First-principles data

r²SCAN run on Tl2BiF7 (No. 8) finished: energy of formation = -2.24 eV/atom
r2SCAN, for the best-conducting or the mean polarisation run on CaPo6Te2 (P4/nmm) (remark: above a zero of ε1 at 4.93 eV that is too damped to count) finished: energy of the lowest plasmon for the best-conducting or the mean polarisation = 14.04 eV
r2SCAN+rVV10 run on ThSbTe (No. 139) finished: volume = 29.8 Å³/atom
self-consistent phonons (a learned potential corrected by r2SCAN, on DFT's structure as the potential relaxed it when warm) run on SrZnPF (No. 129), temperature: 300 finished: lowest static frequency in the superlattice at 300 K by SCPH in a potential corrected to r2SCAN = 47 cm⁻¹, static frequency of the softest mode that doubles the cell at 300 K by SCPH in a potential corrected to r2SCAN = 47 cm⁻¹, static frequency of the lowest optical mode at Γ at 300 K by SCPH in a potential corrected to r2SCAN = 73 cm⁻¹, static frequency of the lowest optical mode at Γ, if it's polar, at 300 K by SCPH in a potential corrected to r2SCAN = 73 cm⁻¹, anharmonicity σ at 300 K by SCPH in a potential corrected to r2SCAN = 0.26, volume at 300 K by SCPH in a potential corrected to r2SCAN = 18.44 Å³ per atom; vs measured: volume = 18.31 Å³/atom (diffraction)